G₀W₀@HSE06 predicts that GeAs4Te8 [F-43m] (start: HSE06) has a lowest direct HSE06+G0W0 bandgap of 0.86 eV and a minimum direct gap minus fundamental gap (G0W0 on HSE06) of 0.56 eV.

G₀W₀@HSE06 gives Cs2Au2SnS4 [Fddd] (start: HSE06) a lowest direct HSE06+G0W0 bandgap of 3.93 eV and a minimum direct gap minus fundamental gap (G0W0 on HSE06) of 0.14 eV.

G₀W₀@HSE06 gives KMgBi [P4/nmm] (start: HSE06) a lowest direct HSE06+G0W0 bandgap of 1.34 eV and a minimum direct gap minus fundamental gap (G0W0 on HSE06) of 0.00 eV. When it is measured, the band gap is 0.02 eV (single crystal, 5.2 K, scanning tunnelling spectroscopy).

G₀W₀@HSE06 predicts that Cu2MgSiTe4 [I-42m] (start: HSE06) has a lowest direct HSE06+G0W0 bandgap of 1.79 eV and a minimum direct gap minus fundamental gap (G0W0 on HSE06) of 0.04 eV.